Calculated properties

Calculations on Ba2Pd (Pnma) with r2SCAN+rVV10 yield a heat of formation of -0.4 eV per atom. Calculations on Li5ScO4 (P2/m, no. 10) with DFT-r2SCAN yield a calculated density of 2.72 g/cm³, a formation energy ΔE_cp relative to the most competing phases of 28 meV atom⁻¹ and a cohesive energy of 4.78 eV per atom. Calculations on ZnAuGaS3(110) surface (Cm, no. 8) with r2SCAN+rVV10 (remark: perhaps lowered by a distortion) yield a surface energy σ of 0.5 J/m^2. Calculations on Ag2In2Te3Se (C2, no. 5) with strained cells' levels (r2SCAN, without spin-orbit coupling) yield an electron deformation potential of 4.9 eV. Calculations on tetragonal CuCr2O4 (I4_1/amd, no. 141) with DFT-HSE06 yield a MFP below which phonons contribute 50% of κ_lat at 300 K (HSE06, BTE) of 17.2 nm and a proportion of heat-carrying phonon scattering due to 4-phonon interactions at 300 K (Peierls-Boltzmann equation, HSE06 hybrid functional) of 6.8 %. Calculations on Cs3VF8 (P6_3mc, no. 186) with r2SCAN+U yield a hydrostatic piezoelectric coefficient d_h of 1.6 pC/N, a minimum principal strain per unit electric field along the polar axis of -4.2 pC/N, a highest piezoelectric charge constant in shear of 12.9 pC/N and a highest piezoelectric coupling k² for thickness-shear vibration of 3.0 %. With HSE06+D3, we obtain for InSbSe (Pnma, no. 62) (remark: relaxed again to a volume 9% smaller than its try's) a frequency of the highest optical mode at Γ calculated with the HSE06 hybrid functional, neglecting LO–TO splitting of 229 cm^-1, an absolute Raman efficiency of the dominant line above 50 cm⁻¹ at the HSE06 level of 21848.9 10⁻⁹ per cm and steradian, a HSE06 area fraction of the strongest peak in the Raman spectrum of 26 % and a sum of HSE06 scattering efficiencies of all Raman peaks above 50 cm⁻¹ excluding longitudinal optical phonons of 85049.8 10⁻⁹ per cm and steradian. Calculations on ZnNiGeO4 (P4122) with Meep, on r2SCAN+U with the gap of HSE06 yield a wire-grid extinction ratio (ER) at λ = 193 nm of 12.3 dB and a WGP transmission T (λ = 193 nm) of 50 %. With DFT-r2SCAN, we obtain for Ta5W4 (I4/mmm, no. 139) a K_0 of 248 GPa. Calculations on Ge5As2Te8 (P-3m1, no. 164) with r2SCAN+D4 yield a heat of formation of 0.0 eV per atom. With DFT-r2SCAN, we obtain for the (011) surface of NbPtSi (Pnma) a work function φ of 3.9 eV. With DFT-r2SCAN, we obtain for Y12Ni6Pb(111) surface (Im-3, no. 204) a work function φ of 3.3 eV. Calculations on hexagonal perovskite Ba5Nb4O15 with DFT-r2SCAN yield an average volume per atom of 14 Å^3/atom. Experiment gives Ba5Nb4O15 (P-3m1) a volume of 14.28 Å³/atom (298 K, diffraction). With DFT-r2SCAN, we obtain for CaDy3Mn4Si4 (P4mm) (remark: 4f moments left out) a net magnetic moment μ of 0.0 μB/atom. Calculations on half-Heusler HfNiSn(111) surface (F-43m, no. 216) (without spin polarization) with DFT-r2SCAN yield a surface energy σ of 2.0 J/m^2. Calculations on BaSeF (Cmce) with DFT-r2SCAN yield a K_0 of 48 GPa. With DD-r2SCANH with spin-orbit coupling, we obtain for ZnAlPSe (Pmm2, no. 25) a computed E_gap of 2.4 eV. With r2SCAN+rVV10, we obtain for Ga4SbSe3 (I4/mmm, no. 139) an average volume per atom of 21 Å^3/atom. Calculations on CuSeCN (R3m) with DFT-HSE06 yield a heat of formation of 0.2 eV per atom. With DFT-r2SCAN, we obtain for Sc2WO6 (P42/mnm) a computed lowest direct bandgap of 2.91 eV. Calculations on K2CuTaSe4 (Fddd, no. 70) with DFT-r2SCAN yield an ion-clamped dielectric constant of 4.73. With DFT-PBEsol, we obtain for V2NH (R-3m, no. 166) an average volume per atom of 8 Å^3/atom. Calculations on HgAl4As4S (R3m, no. 160) (temperature: 300) with Boltzmann equation in PET-MAD, on a structure that the potential relaxed and DFT didn't yield a relative weight of the Wigner coherence term in κ_lat at 300 K (BTE with an ML interatomic potential) of 1.00 %, a proportion of heat-carrying phonon scattering due to 4-phonon interactions at 300 K (Peierls-Boltzmann equation, machine-learning force field) of 15.0 %, a phonon mean free path at which the normalized cumulative κ_L reaches 0.5 (BTE with an MLFF, T = 300 K) of 37.1 nm, a κ_lat (a axis, 300 K, MLIP-BTE) of 12.57 W/(m K), a lattice thermal conductivity κ_b at 300 K from BTE calculations with an ML potential of 12.57 W/(m K) and a lattice thermal conductivity κ_L in the c direction at 300 K from the phonon BTE with a machine learning interatomic potential of 2.12 W/(m K). Calculations on Al2Te3 (Cc) (carriers: holes) with a model fitted to full electron-phonon transport (PBEsol, on bands fitted to HSE06's, with spin-orbit coupling) yield a maximum p-type power factor (direction-averaged, from a model fitted to full matrix elements) of 6.7 μW/(cm K²). With DFT-r2SCAN, we obtain for C15 ZrCo2 a calculated density of 8.29 g/cm³, a formation energy ΔE_cp relative to the most competing phases of 35 meV atom⁻¹, a cohesive energy of 5.24 eV per atom and a DOS(E_F) of 0.62 per eV per atom. As measured, it has a density of 8.46 g/cm³. Calculations on sulvanite-type Cu3TaSe4 (P-43m, no. 215) with r2SCAN+rVV10 yield an ε_s of 7. Calculations on BaMg2F6(201) surface (Pnma, no. 62) with DFT-r2SCAN yield an IP of 7.6 eV. With r2SCAN+rVV10, we obtain for Y2In2Se5 (P-3m1, no. 164) a K_0 of 37 GPa. With HSE06, with r2SCAN's spin-orbit correction, we obtain for Sr2PbO4-type Cd2SnO4 a computed absorber energy bandgap (E_g) in the photodiode of 2.05 eV. With r2SCAN with the gap of HSE06, with independent particles, we obtain for LiGeTe2 (P-1, no. 2) an optical constant k of the film at 532 nm of 0.58 and a film n at 532 nm of 3.31. With r2SCAN+rVV10, we obtain for In2PbSe (I-42d) an average volume per atom of 34 Å^3/atom. Calculations on SrRuO4 (I4_1/a, no. 88) with r2SCAN+U yield a calculated density of 4.80 g/cm³ and a formation energy ΔE_cp relative to the most competing phases of 39 meV atom⁻¹.